Computed values

compound	symmetry	case	method	remark	calculated Eg [eV]	measured
AlGaIn₂O₆	#146	-	HSE06@PBE	-	3.7	-
Co₂W₂Ta	#139	-	PBE+SOC	-	0.0	-
NbSiC₂	#186	-	AM05	-	0.0	-
BaN2	C2/c	-3.6% uniaxial strain along [100], other dimensions held	DFT-r2SCAN	-	0.0	-
VTa₄TiC₄	#12	biaxial ε∥ = -1%, (001) plane	DFT-PBEsol	-	0.0	-
Ga₅InP₆	#8	biaxial ε∥ = +1.5%, (001) plane	PBE0@PBE	-	2.4	-
Al₂GaInSb₄	#115	-	DFT-HSE06	-	1.0	-
Ti₂ZrPb₃O₉	#65	under 7.5 GPa pressure	DFT-HSE06	-	3.2	-
CdCl2-type NiCl₂	#166	-4.5% (0001) biaxial strain, out-of-plane dimension fixed	B3LYP	-	3.6	unstrained NiCl2 (R-3m): band gap 4.7 eV (single crystal, 100 K, photoconductivity)
SnPbAs₂	#160	-	DFT (LDA)	doubtful: the gap is so narrow that the bands may be crossed or inverted	0.1	-
SnO	#31	-	DFT (LDA)	-	1.2	SnO (P4/nmm): band gap 0.7 eV (indirect, approximate)
MoWSi₄	#3	biaxial ε∥ = +0.8%, (010) plane	DFT-PBE	-	0.0	-